Task: estimate the r²SCAN result for LaRhSi2 [R-3m, #166].
Answer: E_form -0.97 eV atom⁻¹

Task: estimate the r²SCAN result for Ge5SSe2Te2 [R3m, #160].
Answer: volume 24.8 Å³/atom

Task: estimate the r²SCAN result for CdRuPdIn [F-43m, #216].
Answer: volume 16.6 Å³/atom

Q: What does PET-OMAD-S (machine-learned potential) give for BaCa5Si2O2 [Imm2]?
A: The Voigt–Reuss–Hill shear modulus is 33.41 GPa, the VRH Young's modulus is 83.59 GPa, the largest normal-mode wavenumber at the simulation cell's Brillouin-zone center is 400.7 cm^-1, the ΔH_mix relative to Ca3SiO (Imma) and Ba3SiO (Imma) is 58.61 meV per atom, the Poisson's ratio (Voigt–Reuss–Hill average) is 0.251 and the polycrystalline P-wave velocity is 5.586 km s⁻¹.

Task: estimate the HSE06+D3(BJ) result for ordered GaSe0.75S0.25 [P63mc, #186] (under biaxial strain of +2.4% in the (0001) plane, other dimensions fixed).
Answer: computed minimum vertical band gap 1.470 eV, elastic strain energy 11.01 meV per atom and average in-plane normal stress (+ tensile, − compressive) 3.046 GPa

Q: What does GGA-PBEsol give for CrRu2Sn [R-3m]?
A: The a is 4.352 Å, the unit-cell edge length c is 10.64 Å, the mass density is 10.64 g/cm^3 and the mean nearest-neighbour distance is 2.660 Å.

Task: estimate the MACE-MPA-0 (machine-learned potential) result for HfSeH2 [R3m, #160].
Answer: Voigt–Reuss–Hill shear modulus 74.80 GPa, VRH Young's modulus 172.5 GPa, elastic stiffness c11 195.2 GPa, elastic stiffness c12 45.31 GPa, elastic stiffness c13 16.34 GPa and elastic stiffness c33 200.6 GPa

Q: What does MACE-MPA-0 (machine-learned potential) give for Ca2PdO4 [Cmmm] (remark: without LO-TO splitting)?
A: The ω_max(Γ) is 485 cm^-1.

Task: estimate the GGA-PBEsol result for Pd2CdCu3 [P4/mmm, #123].
Answer: ρ × λ parallel to the c axis 14.07 10⁻¹⁶ Ω m²

Q: What does mBEEF give for LiGaO2 [I-42d]?
A: The E_form is -2.28 eV atom⁻¹.

Q: What does GGA-PBEsol give for SbInSe3 [R3c, #161]?
A: The computed bandgap is 0.82 eV.
Experiment gives SbInSe3 (α, orthorhombic) a band gap of 1.1 eV.

Q: What does PET-OMAD-S (machine-learned potential) give for WRuRhPt [Pmmm, #47] (remark: without LO-TO splitting)?
A: The ω_max(Γ) is 206 cm^-1.

Q: What does HSE give for K2HfCl2I4 [C2/m, #12] (ε_[001] = +1.2%, uniaxial)?
A: The computed minimum vertical band gap is 3.047 eV.

Q: What does DFT-LDA give for XeF2 [I4/mmm, #139] (2 GPa) (remark: without LO-TO splitting)?
A: The ω_max(Γ) is 500 cm^-1.

Q: What does r2SCAN+D3(BJ) give for NbTi2Se6 [R-3, #148]?
A: The volume is 21.8 Å³/atom.

Task: estimate the MACE-MPA-0 (machine-learned potential) result for Ag2HgSiTe2Se2 [Pc, #7].
Answer: polycrystalline transverse sound velocity 1.393 km s⁻¹ and ΘD (elastic) 150.7 K

Task: estimate the GGA-PBEsol result for LaScZn4 [P6/mmm, #191].
Answer: lowest q = 0 optical phonon frequency ν_opt (minus sign if imaginary) 61.08 cm^-1, phonon resistivity ρph perpendicular to c at T = 300 K 60.86 μΩ·cm, c-axis ρe-ph at 300 K 83.37 μΩ·cm, λep 0.762 and electron mean free path at 300 K 2.703 nm

Q: What does PET-OMAD-S (machine-learned potential) give for CsCl-type NiAl (remark: without LO-TO splitting)?
A: The ω_max(Γ) is 297 cm^-1.

Q: What does r2SCAN+D3(BJ) give for PbCl4 [C2/c, #15] (1.5 GPa)?
A: The volume is 27.0 Å³/atom.
Measurements on PbCl4 (C2/c) at ambient pressure find a volume of 30.40 Å³/atom (150 K, diffraction).

Task: estimate the GGA-PBEsol result for BeMg3SeTeS2 [Cm] (+0.8% uniaxial strain along [010]).
Answer: lowest q = 0 optical phonon frequency ν_opt (minus sign if imaginary) 58.11 cm^-1, mean high-frequency relative permittivity 5.107 and zero-frequency electronic refractive index (directional average) 2.260

Task: estimate the r²SCAN result for Nb3Mo3Ge2Si [P-62m, #189].
Answer: E_form -0.49 eV atom⁻¹

Task: estimate the PET-OMAD-S (machine-learned potential) result for Ba2HgAsSb [P21/m].
Answer: bulk modulus K 29 GPa

Q: What does r2SCAN+rVV10 give for Au2Tl2I3Br5 [P1, #1] ((001) in-plane biaxial strain of +3%)?
A: The computed bandgap is 0.63 eV.

Task: estimate the r2SCAN+D3(BJ) result for ZrPt2Se4Te2 [P3m1, #156].
Answer: a 3.819 Å, unit-cell edge length c 16.97 Å, mass density 8.152 g/cm^3 and mean nearest-neighbour distance 2.622 Å

Task: estimate the r²SCAN result for CsRb2CeCl6 [R3].
Answer: elastic stiffness c44 5.25 GPa, highest spin moment of any atom 0.995 μB, Poisson's ratio (Voigt–Reuss–Hill average) 0.364, polycrystalline P-wave velocity 2.631 km s⁻¹, polycrystalline transverse sound velocity 1.218 km s⁻¹ and ΘD (elastic) 119.6 K

Task: estimate the DFT-LDA result for Ta3VW4 [Cmmm, #65].
Answer: DOS near EF (about ±0.2 eV) 0.793 states/eV per atom

Q: What does PET-OMat-S+D3(BJ) (machine-learned potential) give for ordered In0.75Al0.25N [Amm2, #38]?
A: The volume is 14.3 Å³/atom.

Q: What does GGA-PBEsol give for Zr2Cu3In2 [R-3m, #166]?
A: The lowest q = 0 optical phonon frequency ν_opt (minus sign if imaginary) is 33.80 cm^-1.

Q: What does r²SCAN give for SrCu2Si [P63/mmc]?
A: The volume is 19.5 Å³/atom.

Q: What does GGA-PBEsol give for ZnLaLuSiO6 [R3]?
A: The electron effective mass is 0.47 m_e.

Q: What does HSE give for Ba2V3O9 [P21, #4] (ε_[001] = +1.5%, uniaxial)?
A: The computed bandgap is 2.84 eV.

Q: What does HISS+SOC give for ordered Hg0.6Zn0.4Te [R3m, #160]?
A: The computed bandgap is 0.52 eV.